First-principles data

revTPSS predicts that a sheet of BiSbSe3 (remark: doubtful) has a conduction band minimum below the vacuum level of 5.03 eV.
DFT (PBEsol) gives bcc molybdenum(110) (11.2 Å film) a workfunction of 4.60 eV. As measured, it has a work function of 4.95 eV ((110) face).
DFT (PBEsol) predicts that a neutral phosphorus vacancy defect (Vac(P)) (site 2 of 4) in Al3GaP4 in Cm (32-atom cell) has an average outward movement of the atoms coordinating the defect site of -0.159 Å and a largest displacement of a host atom of 0.330 Å.
DFT (PBEsol) predicts that Cs3KCl2I2 in I4/mmm has an electron band mass of 0.39 mₑ.
DFT (PBE) predicts that the (11-20) surface of CuPt-ordered Ga2PAs in R3m (6.0 Å film) has a conduction band minimum below the vacuum level of 4.77 eV.
PET-OMat-S+D3(BJ) (machine-learned potential) gives Hf2ZrS5Se in Cm an incompressibility of 40 GPa.
DFT (PBE) gives Sr2FeO3Cl in P4/nmm a maximum site-projected spin moment of 3.600 Bohr magnetons. Measurements on it find an ordered moment of 3.93 μB (for Fe, at 4 K, by neutron diffraction, on a powder).
rSCAN predicts that a sheet of aluminum nitride has a calculated band gap E_g of 3.42 eV.
DFT (PBEsol) gives RuNiSi4(11-20) in R-3m (3.9 Å film) a workfunction of 4.67 eV.
MACE-MPA-0 (machine-learned potential) predicts that Cl substituting for C in Nb2CN in P-6m2 (1 in 12) has an energy of substitution of 0.73 eV.
HSE06@PBE gives a sheet of Hf3ZrSe8 in P2/m (1 layer) a calculated band gap E_g of 1.23 eV.
DFT (r2SCAN) gives a substitutional sulfur impurity at the chlorine site (S(Cl)) (site 4 of 8) in MgZn3Cl8 in P1 (1 in 16) a calculated max. energy gap near E_F of 2.978 eV and a calculated highest occupied to lowest unoccupied eigenvalue gap of 1.558 eV.